* μ-Ta7Ni6: r2SCAN volume 14.2 Å3/atom
* NaVTeO6 [Ima2]: r2SCAN density ρ 3.95 g cm⁻³, decomposition energy (negative if stable) 36 meV atom⁻¹, cohesive energy per atom 4.56 eV per atom
* Ti2MoSi2 [P4/mbm]: r2SCAN density ρ 5.58 g cm⁻³, decomposition energy (negative if stable) -24 meV atom⁻¹, cohesive energy per atom 5.62 eV per atom, N(EF) 0.33 per eV per atom
* Bi2TeO6 [R-3]: r2SCAN+D3 volume 15.0 Å3/atom
* CuFeO(PO4) [C2/c, no. 15], double counting: following, kelvin: 600: PBEsol+DMFT at 600 K percentage of magnetic-ion-derived states at the poorer edge of the DMFT gap Eg, reported as 0 if Eg is zero or set by a wide band 4 %
* InVF3 [P63mc]: r2SCAN+U volume 18.2 Å3/atom
* Ir2CuSn [Fm-3m, no. 225]: PBE magnetic moment 0.00 μB/atom
* lithium hexafluorotantalate [P4_2/m, no. 84]: HSE06 calculated band gap Eg 8.41 eV
* lithium disilicate [Ccc2, no. 37]: r2SCAN density ρ 2.46 g cm⁻³, decomposition energy (negative if stable) -2 meV atom⁻¹, cohesive energy per atom 5.80 eV per atom [expt.: density = 2.454 g/cm³ (orthorhombic)]
* cobalt metagermanate [R-3, no. 148]: r2SCAN largest atomic magnetic moment 2.53 Bohr magnetons, spontaneous magnetization 0.00 T, energy by which FM order is favored over the best competing order -9 meV per magnetic atom [expt.: CoGeO3 (C2/c): ordered moment = 2.86 μB (single crystal, for Co, 3 K, single-crystal neutron diffraction)]
* TiRuGe [Ima2, no. 46]: r2SCAN density ρ 8.28 g cm⁻³, decomposition energy (negative if stable) 7 meV atom⁻¹, cohesive energy per atom 5.68 eV per atom, N(EF) 0.30 per eV per atom
* NaBa2Fe3O9 [P6_3/mmc, no. 194]: r2SCAN+U density ρ 5.53 g cm⁻³